First-principles data

r²SCAN+rVV10 predicts that VTe$_{2}$ (vanadium ditelluride) (space group No. 166) has a volume of 26 Å³ per atom. Experimentally, VTe2 (C2/m) has a volume of 24.47 Å³/atom (diffraction).

DFT-r2SCAN predicts that Sc$_{4}$Mg$_{3}$Ru (space group No. 123) has a volume of 22 Å³ per atom.

r²SCAN+rVV10 gives Cs5S2F (space group C2/c) a volume of 37 Å³ per atom.

DFT-r2SCAN predicts that Hf$_{2}$CoB$_{2}$ (space group No. 127) has a volume of 12 Å³ per atom.

r²SCAN+rVV10 predicts that K$_{3}$Na$_{2}$SnP$_{3}$ (space group No. 64) has a volume of 27 Å³ per atom.

DFT-r2SCAN predicts that RuAs$_{3}$ (space group No. 2) has a volume of 18 Å³ per atom.

r²SCAN+rVV10 gives SmSeCl (space group No. 59) a volume of 30 Å³ per atom.

DFT-r2SCAN gives Bi$_{2}$MgHfO$_{6}$ (space group No. 14) a volume of 13 Å³ per atom.